orthorhombic Cd2ZnS3 (Cmc2_1, No. 36)
functional: the study of doping limits (r²SCAN+rVV10, against HSE06's band edges)
lowest Fermi level attainable by p-type doping, referenced to the VBM: -0.20 eV
CBM energy minus n-type Fermi-level pinning energy: -0.48 eV
max(n-type doping limit below CBM, p-type doping limit above VBM): -0.20 eV

tetragonal NbSn2 (I4/mcm, No. 140)
functional: DFT-r2SCAN
volume per atom: 22 Å^3/atom
lab value: NbSn2 (Fddd): volume 22.12 Å³/atom (diffraction)

orthorhombic Mg16Zn16Te31S (Cmm2, No. 35)
functional: HSEsol
enthalpy of formation: -0.8 eV per atom

Rb2(SH)(SeH) (Pm)
functional: DFT-r2SCAN
self-trapping energy for holes: 0.64 eV
single-particle level of the hole polaron measured from the VBM: 2.28 eV

orthorhombic Y5Rh2Pt2 (Pnma, No. 62), (010) surface
functional: DFT-r2SCAN
r2SCAN molecular adsorption energy of CH4: -0.11 eV

monoclinic CaGaAl3O7 (C2, No. 5)
functional: derived from a search for surface states (r²SCAN)
surface-to-bulk band gap ratio (semilocal DFT): 100 %

monoclinic Cs20IrAs3S16F8 (Cm, No. 8)
functional: DFT-r2SCAN
density: 3.55 g/cm³
energy above the convex hull of competing phases: 76 meV per atom
cohesive energy per atom: 3.33 eV per atom

rhombohedral CsY4Th3As6Te2 (R-3m, No. 166)
functional: DFT-r2SCAN
volume per atom: 29 Å^3/atom